DFT results

trigonal ScCuS2 [P3m1], -1.6% uniaxial strain along [0001]; DFT-r2SCAN; calculated bandgap energy 1.18 eV [observed: unstrained ScCuS2 (P3m1): band gap 2.05 eV (powder, diffuse reflection spectroscopy)]
trigonal WHfS3Te [P3m1]; r2SCAN+rVV10; calculated bandgap energy 0.00 eV
orthorhombic Na4Au2SbAs [Amm2], on the lattice of Na4Ag2SbAs; PBEsol+D3(BJ); calculated bandgap energy 0.30 eV
H12CuSnN2O6 [P-1], -3% biaxial strain in the (100) plane; MS2; calculated bandgap energy 1.97 eV
rhombohedral CaBi2SnO6 [R-3]; AM05; calculated bandgap energy 2.81 eV
NbSeTe [R3m]; DFT (LDA); calculated bandgap energy 0.00 eV
B2 NiMn [Pm-3m], -1.5% uniaxial strain along [111]; DFT (LDA); calculated bandgap energy 0.00 eV [observed: unstrained NiMn (L1_0, P4/mmm): band gap 0 eV (a metal, no gap)]
orthorhombic W3MoO12 [Pmm2], +1.5% biaxial strain in the (001) plane; HSE06@PBE; calculated bandgap energy 1.93 eV
MoGeSi [I4mm], +1% biaxial strain in the (001) plane; DFT (LDA); calculated bandgap energy 0.00 eV
cubic SnSi7 [P-43m]; PBE0; calculated bandgap energy 1.54 eV
tetragonal Mg2InPO2 [I4/mmm]; revTPSS; calculated bandgap energy 0.00 eV
trigonal Hf2ZrVSe8 [P-3m1]; r2SCAN+rVV10; calculated bandgap energy 0.00 eV